Computed values

Calculations on In4Ga2AsP5 (space group Cm) with HSE06 yield a computed band gap of 1.51 eV.
With HSE06@PBE, we obtain for the ordered Sn0.5Si0.5O2(010) surface (space group Cmmm) (9.8 Å film) an ionization energy of 8.33 eV.
With GGA-PBEsol, we obtain for an As_i^{×} center in ScInAlAs3 (space group P3m1) (24-atom cell, from the pure elements) a formation energy of 1.36 eV.
With GGA-PBE, we obtain for the (100) surface of TeSe (space group C2) (11.1 Å film) a work function of 5.08 eV.
With GGA-PBEsol, we obtain for a Va_W^{×} center in W2MoN3 (space group P-6m2) (under +2% of biaxial strain in the (0001) plane, 24-atom cell) a mean outward shift of the defect site's first shell of neighbours of 0.058 Å and a largest shift of a host atom of 0.115 Å.
With r²SCAN, we obtain for corundum V2O3 (space group R-3c) a density of states within about 0.4 eV of the Fermi level of 0.523 states/eV per atom, a spin polarisation near the Fermi level of 72.20 % and a largest spin moment on one atom of 1.492 μB. In the lab, V2O3 (R-3c) shows an ordered moment of 1.2 μB (for V).
With PBE+D3(BJ), we obtain for an ultrathin sheet of HfTiS2Se2 (space group Cm) (2 layers) a work function of 5.48 eV.
Calculations on In2Ga2As3Sb (space group Amm2) with LDA yield a formation energy of -0.18 eV per atom.
Calculations on an Y_Cu^{×} center in Y2AuCuSb4 (space group P-4m2) (32-atom cell) with GGA-PBEsol yield a density of states within about 0.4 eV of the Fermi level of 0.270 states/eV per atom.
Calculations on Hf2GaSb3 (space group P-4m2) with r2SCAN+rVV10 yield a density of states within about 0.4 eV of the Fermi level of 0.351 states/eV per atom.
Calculations on a Va_Si^{×} center in GeSi2N4 (space group I-42d) (28-atom cell) with GGA-PBE (remark: doubtful) yield a largest spin moment on one atom of 0.471 μB.
With PET-OMAD-S (machine-learned potential), we obtain for CsRbTeBr6 (space group F-43m) a bulk modulus of 12 GPa.
Calculations on the In3Al2GaP3As3(010) surface (space group Cm) (6.1 Å film) with PBE0@PBE yield a computed band gap of 1.70 eV.
Calculations on a Va_Ta^{×} center in a sheet of TaMoS4 (36-atom cell, from the pure elements) with optB88-vdW (remark: doubtful: it includes the strain energy of another functional's geometry) yield a formation energy of 7.11 eV.
With GGA-PBEsol, we obtain for the ZrPtSi2(100) surface (space group Pmn21) (4.1 Å film) a work function of 4.50 eV.
Calculations on the (001) surface of HfNbN2 (space group Pmmn) (10.5 Å film) with GGA-PBEsol yield a work function of 3.71 eV.
Calculations on the (100) surface of TiSi (space group Cmmm) (3.6 Å film) with rVV10 (remark: doubtful: it includes the strain energy of another functional's geometry) yield a surface energy of 1.68 J/m².
Calculations on Pb substituting for Bi in BiBr3 (space group C2/m) (1 in 8) with PBEsol+D3 yield a net spin moment of the cell of 0.997 μB and a largest spin moment on one atom of 0.146 μB.
Calculations on the MgZn4SeTe4(100) surface (space group Imm2) (6.5 Å film) with PET-OMat-S (machine-learned potential) yield a surface energy of 0.27 J/m².
Calculations on the L10 iron platinum(101) surface (space group P4/mmm) (6.5 Å film) with GGA-PBE yield a work function of 5.01 eV.
With PET-OMAD-S (machine-learned potential), we obtain for GePbSi2C3Sn (space group Cm) a shear modulus (Hill average) of 63.49 GPa, a Young's modulus (Hill average) of 162.4 GPa, a highest zone-centre vibration of the computed cell of 714.4 cm⁻¹ and an energy of mixing from GeSi3C3Sn and GePb3C3Sn in the Cm structure of 59.24 meV/atom.
Calculations on the (11-20) surface of Hg2ZnS2Se (space group P3m1) (6.2 Å film) with GGA-PBE yield a computed smallest direct gap of 1.154 eV.
Calculations on LaLuZr2O7 (space group Imma) with GGA-PBE yield a computed band gap of 3.11 eV.
Calculations on ZrO2 (space group P42/nmc) with rigid-ion Morse (force field) (remark: doubtful: this method may have relaxed the cell to another structure than the given one) yield a volume of 11.0 Å³ per atom. In experiments on it, the volume is 11.13 Å³/atom (diffraction).
With HSEsol, we obtain for an ultrathin sheet of WMoS3Se (space group Pm) (2 layers) a computed smallest direct gap of 1.783 eV.
With GGA-PBE, we obtain for PbGeSi8 (space group Cm) a volume of 22.4 Å³ per atom.
Calculations on the SrZnAlSi2(11-20) surface (space group P3m1) (8.3 Å film) with GGA-PBE yield a mean distance to the nearest neighbour of 2.608 Å, a distance between the film's outermost nuclei of 6.493 Å and a shortest distance between two atoms of 2.440 Å.
Calculations on ordered W0.5Mo0.5Te2 (space group Pmma) with rev-vdW-DF2 (remark: doubtful) yield an electron effective mass of 0.49 electron masses.
Calculations on the (110) surface of zinc-blende CdS (space group F-43m) (8.4 Å film) with LDA yield an electron affinity of 4.27 eV. Experimentally, CdS (P63mc) has an electron affinity of 4.5 eV.
Calculations on Co3PtPd8Ni4 (space group R3m) with GGA-PBEsol (remark: doubtful) yield a magnetic moment of 0.68 μB per atom.
Calculations on the ordered Hf0.5Zr0.5Se2(100) surface (space group I-4m2) (10.5 Å film) with GGA-PBEsol yield an ionization energy of 5.78 eV.
Calculations on the LiBGeO4(100) surface (space group I-4) (9.0 Å film) with SevenNet-0+D3(BJ) (machine-learned potential) yield a surface energy of 1.65 J/m².